First-principles data

Y<sub>2</sub>Cu<sub>2</sub>O<sub>5</sub> (No. 55) / r2SCAN+U / cell volume per atom 11.2 A^3/atom; vs lab value: Y2Cu2O5 (Pna21): volume = 13.07 Å³/atom (diffraction)
NaCu<sub>2</sub>F<sub>6</sub> (No. 12) / HSE06 / computed smallest valence-to-conduction band separation at the same k-point 1.01 eV
SiO (silicon monoxide) (No. 17) / r²SCAN / E<sub>f</sub> -2.17 eV/atom; vs lab value: SiO (amorphous): formation enthalpy = -103 kcal/mol
Sn<sub>6</sub>Ge (No. 2) / r²SCAN / cell volume per atom 33.4 A^3/atom
Bi<sub>2</sub>Cu<sub>4</sub>S<sub>5</sub> (No. 166) / PBEsol+DMFT at 600 K with a fixed double counting / magnetic-ion character at the poorer band edge in DMFT, set to 0 if gapless or if a wide band determines the gap 0.00 %
W<sub>3</sub>Ge<sub>2</sub> (No. 12) / the learned potential PET-MAD, at its own relaxed structure and not DFT's / MLIP-relaxed volume 18.81 A^3/atom / ML-potential energy of formation for structures optimised with the same potential 0.102 eV/atom / MLIP energy above competing phases (MLIP-relaxed structures) 102 meV atom⁻¹
Sr<sub>3</sub>AuPO<sub>2</sub> (No. 156) / r²SCAN / cell volume per atom 21.6 A^3/atom
CuCoInO<sub>4</sub> (No. 91) / r2SCAN+U / largest site-resolved magnetic moment 0.64 μ_B / J<sub>s</sub> 0.00 T / energy of the lowest non-ferromagnetic order relative to the ferromagnetic state -5 meV per magnetic atom
ordered BiSb<sub>1.5</sub>P<sub>1.5</sub> (No. 160) / r2SCAN+rVV10 / ρ<sub>calc</sub> 6.93 g/cm3 / decomposition energy (negative if stable) 93 meV atom⁻¹ / crystal binding energy relative to isolated atoms 2.93 eV/atom / N(E<sub>F</sub>) 0.07 per eV per atom
Ag<sub>2</sub>PtZrO<sub>5</sub> (No. 62) / PET-MAD, harmonic, on a structure that the potential relaxed and DFT didn't / MLIP-predicted lowest ω<sub>opt</sub>(Γ) (< 0 if imaginary) 37 cm^-1 / MLIP highest zone-center phonon frequency without the non-analytical correction 718 cm^-1 / minimum phonon frequency over cell-doubling q-points with a machine-learned interatomic potential (negative values denote imaginary frequencies) 22 cm^-1 / MLIP minimum phonon frequency ω<sub>min</sub> (negative if imaginary, otherwise 0) 0 cm^-1 / highest phonon wavenumber calculated with a machine-learning force field 718 cm^-1 / average vibrational frequency calculated with a machine-learned force field 311 cm^-1
AuTaSbS<sub>5</sub> (No. 2) / r2SCAN+rVV10 / E<sub>f</sub> -0.53 eV/atom
NiPd<sub>4</sub>Au<sub>6</sub> (No. 12) / PBEsol / cell volume per atom 15.5 A^3/atom
(10-12) V<sub>9</sub>GaSn<sub>2</sub> surface (No. 165) / r²SCAN / WF 3.92 eV
Ag3Sn5Bi2 (I-43m) / r2SCAN+rVV10 / E<sub>f</sub> 0.20 eV/atom
WOsSi<sub>3</sub> (No. 107) / r²SCAN / ρ<sub>calc</sub> 11.48 g/cm3 / decomposition energy (negative if stable) 215 meV atom⁻¹ / crystal binding energy relative to isolated atoms 6.19 eV/atom / N(E<sub>F</sub>) 0.26 per eV per atom
SmGdCrNiSi4 (Pmmn), (010) surface / r²SCAN / WF 3.99 eV